compound  space group  case  method  result  expt.
Ag2HgI4  I-4  -  DFT-PBE  volume 40.0 Å3/atom  volume = 36.01 Å³/atom (diffraction)
orthorhombic LuIrSe₃  Pnma, #62  -  DFT-r2SCAN  ρ 9.60 g cm⁻³; energy above the convex hull of competing phases 183 meV per atom; atomisation energy per atom 4.86 eV atom⁻¹  -
tetragonal Cu₂ZnTiSe₄  I4̄, #82  -  DFT-r2SCAN  volume 22.0 Å3/atom  -
V3Re5  Cmmm  -  DFT-PBE  ρ 15.74 g cm⁻³; energy above the convex hull of competing phases 51 meV per atom; atomisation energy per atom 7.13 eV atom⁻¹; density of states at the Fermi level 0.84 per eV per atom  -
Be2CrF6  I4/m  -  r2SCAN+U  highest magnetic moment on any atom 2.92 μ_B; saturation magnetic polarisation J_s 0.00 T; energy change from FM to the most stable non-FM ordering -144 meV per magnetic atom  -
M-fergusonite TbNbO₄  -  -  DFT-r2SCAN  volume 12.4 Å3/atom  volume = 12.99 Å³/atom (296 K, diffraction)
monoclinic Na₂TiO₃  C2/m, #12  -  r2SCAN+U  total magnetic moment per atom 0.00 μB per atom  -
monoclinic CdV₂O₂Cl₄  P2₁/c, #14  -  DFT-HSE06  calculated minimum direct band gap 3.14 eV  -
hexagonal LiRhAs  P6₃/mmc, #194  -  DFT-r2SCAN  total magnetic moment per atom 0.00 μB per atom  -
Tm3Sc4S8  P4/mmm  -  DFT-PBE  bulk modulus B 87 GPa  -
hexagonal Pt₃Tl₂  P6₃/mmc, #194  -  r2SCAN+rVV10  total magnetic moment per atom 0.00 μB per atom  -
Zr4Os3  I4/mmm  no spin  DFT-r2SCAN  ρ 12.21 g cm⁻³; atomisation energy per atom 7.26 eV atom⁻¹; density of states at the Fermi level 0.48 per eV per atom  -